crystal, space group, case, functional, remark, result, measured
SrTiGeO₅, "P2₁/c, no. 14", -1.2% equibiaxial strain in (001), GGA-PBEsol, -, volume 12.5 Å³ per atom, unstrained SrTiGeO5 (P21/c): volume 12.75 Å³/atom (diffraction)
ZrTaPtZn, "P4mm, no. 99", -, r²SCAN, -, density of states within about 0.2 eV of the Fermi level 0.841 states/eV per atom; mean Fermi velocity 4.162 10⁵ m/s, -
CoNiCu₂, "P3m1, no. 156", -0.8% equibiaxial strain in (0001), PET-OMat-S (machine-learned potential), -, "energy relative to the unstrained cell 1.619 meV/atom; mean in-plane stress, positive in tension -2.954 GPa", -
AgCu₂Sb₂, "P3̄m1, no. 164", at p = 2 GPa, GGA-PBE, -, calculated band gap 0.00 eV, -
HfPtS₄, "P2/m, no. 10", -, SevenNet-l3i5+D3(BJ) (machine-learned potential), -, volume 19.4 Å³ per atom, -
ZrPtGe, F-43m, -, PW91, -, elastic constant C44 72.05 GPa; Poisson's ratio (Hill average) 0.321; longitudinal speed of sound in a polycrystal 4.730 km/s; transverse speed of sound in a polycrystal 2.429 km/s; elastic Debye temperature 298.3 K, -
Ta₅Al₂C₃, "R3̄m, no. 166", +1% equibiaxial strain in (0001), GGA-PBE, -, volume 14.0 Å³ per atom, -
LaAgO₃, "Pm3̄m, no. 221", at p = 15 GPa, r²SCAN, -, density of states within about 0.2 eV of the Fermi level 0.154 states/eV per atom, -
LiNi₃Cu₃Ge, "Amm2, no. 38", -, r2SCAN+rVV10, doubtful: it includes the strain energy of another functional's geometry, formation energy -0.07 eV per atom, -
Ta₃Mo₂VC₆, "Pm, no. 6", -3% equibiaxial strain in (100), GGA-PBE, -, volume 10.3 Å³ per atom, -
ordered Si₀.₅Ge₀.₂₅Sn₀.₂₅, "R3m, no. 160", -, LDA, -, density of states within about 0.2 eV of the Fermi level 0.071 states/eV per atom, -
SnO, "Pmn2₁, no. 31", -, MACE-MPA-0 (machine-learned potential), doubtful: it includes the strain energy of another functional's geometry, formation energy -1.33 eV per atom, "SnO (P4/nmm): formation enthalpy -70 kcal/mol, or -1.52 eV/atom"
GeSiO4, C2221, +1% uniaxial strain along [001], PET-OMat-S (machine-learned potential), -, "energy relative to the unstrained cell 0.178 meV/atom; uniaxial stress, positive in tension 0.402 GPa", -
ZrMoCu6, Pmm2, -, GGA-PBE, -, volume 13.8 Å³ per atom, -
HfSnS4, P-3m1, -, PBE+D3(BJ), -, lattice constant a 3.631 Å; lattice constant c 11.58 Å; density 5.344 g/cm³; mean distance to the nearest neighbour 2.558 Å; shortest distance from Hf to its first shell of neighbours 2.543 Å; longest distance from Hf to its first shell of neighbours 2.543 Å, -
TaPbS₃Te, "P3m1, no. 156", at p = 0.5 GPa, GGA-PBEsol, -, density of states within about 0.2 eV of the Fermi level 0.563 states/eV per atom, -
VFeC, "P3m1, no. 156", at p = 2 GPa, SevenNet-0 (machine-learned potential), -, volume 10.2 Å³ per atom, -
Mg3ZnO4, P4/mmm, -, GGA-PBE, -, formation energy -2.34 eV per atom, -
alpha-BeCl2, Ibam, +1% biaxial strain in the (100) plane, r2SCAN+D3(BJ), -, "hole mass (harmonic mean over directions) 2.899 m_e; energy relative to the unstrained cell 0.632 meV/atom; mean in-plane stress, positive in tension 0.462 GPa", -
zinc-blende CdTe, "F4̄3m, no. 216", under uniaxial strain of -1.5% in the [111] direction, Stillinger-Weber (force field), without LO-TO splitting, highest zone-center phonon frequency 171 cm⁻¹, unstrained CdTe (F-43m): highest zone-centre phonon 141 cm⁻¹ (Raman scattering)
YScO₃, "P3m1, no. 156", -, PET-OMat-S (machine-learned potential), -, volume 12.6 Å³ per atom, -
zinc-blende GaBi, -, -, GGA-PBEsol, -, density of states within about 0.2 eV of the Fermi level 0.131 states/eV per atom, -
GaAlAs2, Cc, -, GGA-PBEsol, -, density 4.452 g/cm³; mean distance to the nearest neighbour 2.458 Å; lattice constant a 8.019 Å; lattice constant b 13.89 Å; lattice constant c 7.723 Å; β of the conventional cell 121.2 °, -
Zr₅CN₄, "C2/m, no. 12", +1.6% equibiaxial strain in (100), GGA-PBEsol, -, "density of states within about 0.2 eV of the Fermi level 0.302 states/eV per atom; energy relative to the unstrained cell 9.477 meV/atom; mean in-plane stress, positive in tension 7.890 GPa", -
Zr4GeAs7, Pm, -, PET-MAD-S 1.6 (machine-learned potential), -, volume 19.3 Å³ per atom, -
YCo₃B₂, "P6/mmm, no. 191", "+3% (0001) biaxial strain, out-of-plane dimension fixed", GGA-PBE, -, calculated band gap 0.00 eV, "unstrained YCo3B2 (P6/mmm): band gap 0 eV (a metal, no gap)"
ordered MoS₀.₅Se₁.₅, -, "two-dimensional (2D) nanosheet, uniaxial Δa/a0 = +1%, with a the shortest lattice vector", SevenNet-0 (machine-learned potential), -, "energy relative to the unstrained cell 0.654 meV/atom; uniaxial stress, positive in tension 0.669 N/m", -
Mn2NiO3, P-3m1, -1.6% uniaxial strain along [0001], GGA-PBEsol, -, "density of states within about 0.2 eV of the Fermi level 1.078 states/eV per atom; spin polarisation near the Fermi level -32.21 %; largest spin moment on one atom 4.027 μB; energy relative to the unstrained cell 6.188 meV/atom; uniaxial stress, positive in tension -2.256 GPa", -
GaB₄N₃As₂, "Cm, no. 8", -, r2SCAN+D3(BJ), -, density 3.745 g/cm³; mean distance to the nearest neighbour 1.594 Å; lattice constant a 7.962 Å; lattice constant b 7.026 Å; lattice constant c 5.081 Å; β of the conventional cell 108.0 °, -
AuAlSe₂, "P6₃/mmc, no. 194", -, HSE06@PBE, -, calculated smallest direct gap 2.058 eV, -
ordered Hg₀.₂₅Zn₀.₇₅Te, "P3m1, no. 156", -, GGA-PBE, -, volume 31.3 Å³ per atom, -
ordered ReS₁.₅Se₀.₅, -, "two-dimensional (2D) nanosheet, cell parameters taken from W₂S₃Se", GGA-PBE, -, density of states within about 0.2 eV of the Fermi level 0.349 states/eV per atom, -